First-principles data

When delafossite PdCoO2 [R-3m] is calculated with MACE-MPA-0 (machine-learned potential) (remark: without LO-TO splitting), the top zone-centre optical mode is 525 cm⁻¹. Experimentally, PdCoO2 (R-3m) has a highest zone-centre phonon of 730 cm⁻¹ (delafossite, single crystal).
We ran PBEsol on YScIn2N4 [P4mm] and found that its E_form is -0.86 eV per atom.
When MoW2H3 [Cmcm] is calculated with r2SCAN+SOC, the electronic density of states near the Fermi level (within about 0.4 eV) is 0.369 states/eV per atom and the WH–MoH mixing energy (P63/mmc endmembers as reference) is 0.919 meV per atom.
When tetragonal Fe2B [I4/mcm] (at 8 GPa) is calculated with r2SCAN+rVV10, the electronic density of states near the Fermi level (within about 0.2 eV) is 0.479 states/eV per atom, the spin polarisation of the electronic states near the Fermi level is -46.62 % and the largest atomic spin magnetic moment is 2.389 μ_B. Measurements on Fe2B (tetragonal CuAl2-type, I4/mcm) at ambient pressure find an ordered moment of 1.9 μB (for Fe).
When Hg4CdSeTe4 [R3m] (strained +1.2% in shear between [11-20] and [0001]) is calculated with PBEsol, the computed energy gap is 0.00 eV.
When Zr2CuH2 [I4/mmm] is calculated with vdW-DF2, the E_form is -0.34 eV per atom.
When Au2AgIn2Sn [P-4m2] (biaxially strained by -2.25% in the (001) plane, cell otherwise fixed) is calculated with rMS-RPBEl (remark: doubtful), the elastic strain energy is 11.83 meV per atom.
When Sc2HfN3 [I4/mmm] is calculated with rVV10, the electronic density of states near the Fermi level (within about 0.2 eV) is 0.180 states/eV per atom.